Q: What does PBE+D2 give for cubic Si4Ge3C [P-43m]?
A: The density of states within about 0.4 eV of the Fermi level is 0.088 states/eV per atom and the energy of mixing from SiGe and SiC in the F-43m structure is 252.3 meV/atom.

Q: What does vdW-DF-C09 give for a neutral sulfur vacancy defect (VS) (site 2 of 4) in orthorhombic ordered Ta0.5Nb0.5WS4 [Imm2] (24-site supercell)?
A: The density of states within about 0.4 eV of the Fermi level is 0.253 states/eV per atom.

Q: What does PBE+D3(BJ) give for Hf2Ti2N4Br3Cl [Pm]?
A: The formation energy is -1.66 eV per atom.

Q: What does GGA-PBEsol give for the wurtzite aluminium phosphide(10-10) surface [P6_3mc] (10.0 Å thick film)?
A: The surface energy is 0.87 J/m².

Task: estimate the LDA result for rhombohedral Cs2CdSe2O6 [R-3m].
Answer: volume 17.8 Å³ per atom
Experiment gives Cs2CdSe2O6 (R-3m) a volume of 18.52 Å³/atom (298 K, diffraction).

Q: What does revPBE give for the trigonal ordered CdSe0.5Te0.5(11-20) surface [P3m1] (6.8 Å thick film)?
A: The surface energy is 0.16 J/m².

Q: What does PET-MAD-S 1.6 (machine-learned potential) give for HfZrTiN3 [Imm2]?
A: The volume is 11.2 Å³ per atom.

Q: What does LDA give for orthorhombic ordered Mg0.25Zn0.5Hg0.25Se [Pmm2]?
A: The electron effective mass is 0.08 electron masses.

Task: estimate the GGA-PBEsol result for monoclinic Ga2AlSbAs2 [C2].
Answer: hole mass (harmonic mean over directions) 0.095 m_e

Task: estimate the GGA-PBE result for a sheet of MoReS4 (under +1.6% of biaxial strain in its plane).
Answer: lattice constant a 3.193 Å, lattice constant b 5.652 Å and height between the outermost atoms 3.179 Å

Q: What does SevenNet-l3i5 (machine-learned potential) give for neutral antisite zinc on the cadmium sublattice (ZnCd) in rhombohedral ordered Cd0.5Zn0.5SnO3 [R3] (40-atom cell, chemical potentials of the pure elements)?
A: The formation energy is -0.30 eV.

Q: What does GGA-PBE give for the trigonal GeSi3C3Sn(11-20) surface [P3m1] (5.1 Å thick film)?
A: The mean distance to the nearest neighbour is 1.910 Å, the distance between the film's outermost nuclei is 4.692 Å and the shortest distance between two atoms is 1.585 Å.

Task: estimate the r²SCAN result for the tetragonal CaLaAlO4(100) surface [I4mm] (3.7 Å thick film).
Answer: electron affinity 1.18 eV

Q: What does SevenNet-0 (machine-learned potential) give for the rhombohedral ordered Mg0.4Zn0.6S0.6Se0.4(11-20) surface [R3m] (7.9 Å thick film)?
A: The surface energy is 0.42 J/m².

Task: estimate the PBE+D3(BJ) result for a substitutional arsenic impurity at the sulfur site (AsS) (site 3 of 3) in trigonal ordered MoS0.75Se1.25 [P3m1] (1 of 9 replaced).
Answer: substitution energy 1.79 eV

Q: What does HSE06@PBE give for the orthorhombic ordered Ga0.8Al0.2P(100) surface [Imm2] (5.8 Å thick film)?
A: The ionization energy is 5.93 eV.

Task: estimate the r²SCAN result for a neutral nitrogen vacancy defect (VN) in tetragonal Zr3CN2 [I4/mmm] (30-site supercell).
Answer: mean outward shift of the defect site's first shell of neighbours 0.077 Å and largest shift of a host atom 0.093 Å

Q: What does LDA give for a (110)-oriented film of NiFe (approximately 9 Å thick, {100} in cubic notation, with ruthenium replacing the outermost iron) (remark: doubtful)?
A: The work function is 4.97 eV.

Q: What does MACE-MPA-0 (machine-learned potential) give for neutral interstitial zirconium (Zr_i) in monoclinic ordered Zr0.25Ti0.75O2 [Pm] (24-atom cell, chemical potentials of the pure elements) (remark: doubtful)?
A: The formation energy is 0.87 eV.

Task: estimate the EAM (force field) result for rhombohedral AuAg6 [R-3].
Answer: bulk modulus 105 GPa

Task: estimate the GGA-PBE result for a (100)-oriented film of Sr4As2O (thickness ≈ 7 Å, indices referred to the ordered cell, Ba substituted for the outermost Sr).
Answer: mean distance to the nearest neighbour 2.763 Å, height between the outermost atoms 5.919 Å and distance from a replaced site to the nearest atom of the rest of the film 2.491 Å

Task: estimate the GGA-PBEsol result for hexagonal LaYRu6Si4 [P6/mmm].
Answer: formation energy -0.65 eV per atom

Q: What does LDA give for a neutral oxygen vacancy defect (VO) in schiavinatoite (BNbO4) (36-site supercell)?
A: The mean outward shift of the defect site's first shell of neighbours is 0.145 Å and the largest shift of a host atom is 0.148 Å.

Q: What does SevenNet-0 (machine-learned potential) give for the tetragonal RbFe2As2(101) surface [I4/mmm] (3.6 Å thick film)?
A: The surface energy is 0.92 J/m².